[r2SCAN+U+rVV10] magnesium cobalt tungsten chloride MgCoWCl₇ (C2/m, No. 12) (remark: the magnetic order is undecided): largest atom-resolved magnetic moment = 2.68 μ_B, magnetization = 0.15 T, min(E_non-FM) − EFM = -12 meV per magnetic atom
[r2SCAN+U] BiI3-type chromium trichloride (remark: the magnetic order is undecided): largest atom-resolved magnetic moment = 2.75 μ_B, magnetization = 0.37 T, min(E_non-FM) − EFM = 0.0 meV per magnetic atom [measured: ordered moment 2.86 μB (for Cr, at 5.5 K, by neutron diffraction, on a single crystal), saturation magnetisation 0.39 T (BiI3 type)]